Calculated properties

- Tb3ONSe2 (C2/m): r2SCAN ε∞ 6.06, ionic part of the relative permittivity 8.98, refractive index 2.46, birefringence Δn 0.095, optical reflectivity at photon energies below Eg 0.178, electronic part of the polarisability (αel) 22.0 Å³ per formula unit
- BeHgSe2 (I-42d): HSE06 ε∞ 7.39, refractive index 2.72, birefringence Δn 0.144, optical reflectivity at photon energies below Eg 0.214, electronic part of the polarisability (αel) 14.5 Å³ per formula unit
- gallium telluride (R-3m): HSE06 ε∞ 8.31, refractive index 2.88, birefringence Δn 0.384, optical reflectivity at photon energies below Eg 0.235, electronic part of the polarisability (αel) 10.3 Å³ per formula unit [experimental value: GaTe (C2/m): electronic permittivity = 6.2]
- γ-yttrium disilicate: HSE06 ε∞ 2.97, refractive index 1.72, birefringence Δn 0.051, optical reflectivity at photon energies below Eg 0.071, electronic part of the polarisability (αel) 13.4 Å³ per formula unit [experimental value: Y2Si2O7 (phase not stated): refractive index = 1.744 (at 589 nm, greatest principal value)]
- sodium disilicate (P21/c): r2SCAN ε∞ 2.30, ionic part of the relative permittivity 2.68, refractive index 1.52, birefringence Δn 0.013, optical reflectivity at photon energies below Eg 0.042, electronic part of the polarisability (αel) 8.43 Å³ per formula unit [experimental value: refractive index = 1.515 (monoclinic, at 589 nm, greatest principal value)]
- Sc2S3O9 (P63/m): r2SCAN ε∞ 2.97, ionic part of the relative permittivity 4.64, refractive index 1.72, birefringence Δn 0.085, optical reflectivity at photon energies below Eg 0.070, electronic part of the polarisability (αel) 20.2 Å³ per formula unit
- Ca2SeS (R-3m): r2SCAN ε∞ 4.85, ionic part of the relative permittivity 6.16, refractive index 2.20, birefringence Δn 0.006, optical reflectivity at photon energies below Eg 0.141, electronic part of the polarisability (αel) 13.2 Å³ per formula unit
- trigonal cesium antimony chloride (P-3m1): r2SCAN and r2SCAN+rVV10 ε∞ 3.58, ionic part of the relative permittivity 7.16, refractive index 1.89, birefringence Δn 0.013, optical reflectivity at photon energies below Eg 0.095, electronic part of the polarisability (αel) 49.6 Å³ per formula unit
- WFeMn2O6 (P1): r2SCAN+U and HSE06 ε∞ 5.09, ionic part of the relative permittivity 17.9, refractive index 2.26, birefringence Δn 0.072, optical reflectivity at photon energies below Eg 0.149, electronic part of the polarisability (αel) 15.6 Å³ per formula unit
- Ag3Ga(PO4)2 (C2/m): r2SCAN (remark: has imaginary modes) ε∞ 3.71, refractive index 1.93, birefringence Δn 0.042, optical reflectivity at photon energies below Eg 0.100, electronic part of the polarisability (αel) 18.7 Å³ per formula unit, maximum polar-mode LO frequency ωLO 1187 1/cm
- bismuth dioxide (Pmc21): HSE06 ε∞ 4.99, refractive index 2.23, birefringence Δn 0.235, optical reflectivity at photon energies below Eg 0.145, electronic part of the polarisability (αel) 7.17 Å³ per formula unit
- PdMn2Cs4F12 (I41/amd): HSE06 ε∞ 2.40, refractive index 1.55, birefringence Δn 0.027, optical reflectivity at photon energies below Eg 0.046, electronic part of the polarisability (αel) 26.7 Å³ per formula unit
- YAgS2O8 (P21/m): HSE06 ε∞ 2.74, refractive index 1.66, birefringence Δn 0.054, optical reflectivity at photon energies below Eg 0.061, electronic part of the polarisability (αel) 14.0 Å³ per formula unit
- Sn2BaO3 (Cmcm): HSE06 ε∞ 5.16, refractive index 2.27, birefringence Δn 0.186, optical reflectivity at photon energies below Eg 0.151, electronic part of the polarisability (αel) 17.3 Å³ per formula unit
- scandium(III) sulfide (C2/m): r2SCAN ε∞ 7.14, ionic part of the relative permittivity 13.6, refractive index 2.67, birefringence Δn 0.102, optical reflectivity at photon energies below Eg 0.207, electronic part of the polarisability (αel) 17.1 Å³ per formula unit
- AlSnSbO6 (P-31c): HSE06 ε∞ 3.78, refractive index 1.94, birefringence Δn 0.055, optical reflectivity at photon energies below Eg 0.103, electronic part of the polarisability (αel) 11.0 Å³ per formula unit
- TaCuS3 (Pnma): r2SCAN ε∞ 10.5, ionic part of the relative permittivity 9.56, refractive index 3.24, birefringence Δn 1.080, optical reflectivity at photon energies below Eg 0.279, electronic part of the polarisability (αel) 18.1 Å³ per formula unit
- gadolinium pyrogermanate (P41212): r2SCAN and HSE06 ε∞ 3.41, ionic part of the relative permittivity 7.75, refractive index 1.85, birefringence Δn 0.015, optical reflectivity at photon energies below Eg 0.088, electronic part of the polarisability (αel) 15.8 Å³ per formula unit [experimental value: Gd2Ge2O7 (phase not stated): refractive index = 1.922]
- SnIn2ZnF6 (R-3): HSE06 ε∞ 4.71, refractive index 2.17, birefringence Δn 0.672, optical reflectivity at photon energies below Eg 0.136, electronic part of the polarisability (αel) 21.1 Å³ per formula unit
- SrZnSnSe4 (Ama2): r2SCAN and r2SCAN+rVV10 ε∞ 6.13, ionic part of the relative permittivity 4.13, refractive index 2.48, birefringence Δn 0.317, optical reflectivity at photon energies below Eg 0.180, electronic part of the polarisability (αel) 29.5 Å³ per formula unit
- orthorhombic dicalcium silicide: r2SCAN ε∞ 12.6, ionic part of the relative permittivity 12.2, refractive index 3.55, birefringence Δn 0.159, optical reflectivity at photon energies below Eg 0.314, electronic part of the polarisability (αel) 15.7 Å³ per formula unit [experimental value: Ca2Si (Pnma): refractive index = 3.53 (film, transmission and reflection spectra)]
- CdI2-type magnesium iodide (P-3m1): r2SCAN and r2SCAN+rVV10 ε∞ 3.97, ionic part of the relative permittivity 3.17, refractive index 1.99, birefringence Δn 0.108, optical reflectivity at photon energies below Eg 0.110, electronic part of the polarisability (αel) 12.2 Å³ per formula unit
- YLu7O12 (I212121): r2SCAN ε∞ 3.86, ionic part of the relative permittivity 8.81, refractive index 1.96, birefringence Δn 0.002, optical reflectivity at photon energies below Eg 0.106, electronic part of the polarisability (αel) 32.7 Å³ per formula unit
- Ba6Rb2Sb5HO (I4/mcm): r2SCAN and r2SCAN+rVV10 ε∞ 7.00, ionic part of the relative permittivity 7.53, refractive index 2.65, birefringence Δn 0.301, optical reflectivity at photon energies below Eg 0.204, electronic part of the polarisability (αel) 86.9 Å³ per formula unit